According to DFT-r2SCAN, CsRbSn2O3 [R-3m] (at 4.5 GPa) has a ΔV/V$_{0}$ of -12.68 %.

According to DFT-PBEsol, ZnMnCl$_{2}$ [C2/m, monoclinic] has an atomic volume of 24.2 A^3/atom.

According to DFT-HSE06, Sn$_{2}$Cs$_{2}$Cl$_{5}$I [Amm2, orthorhombic] (+2% (001) biaxial strain) has a calculated E$_{g}$ of 2.11 eV.

At the DFT (LDA) level, chromium metal (Cr) [Im$\bar{3}$m, cubic] shows an atomic volume of 10.9 A^3/atom. In experiments on Cr (Im-3m), the volume is 11.99 Å³/atom (diffraction).